Computed values

Formula, Space group, System, Functional, Result, measured
hexagonal S1 Se1 Sn1, P63mc, "2D form, 2-layer", HSEsol, calculated Eg (direct) 1.855 eV, -
tetragonal LiAlO2 (lithium aluminate), P4/mmm, -, DFT-PBEsol, mean atomic volume 8 Å^3/atom, "LiAlO2 (P41212): volume = 10.43 Å³/atom (345 K, diffraction)"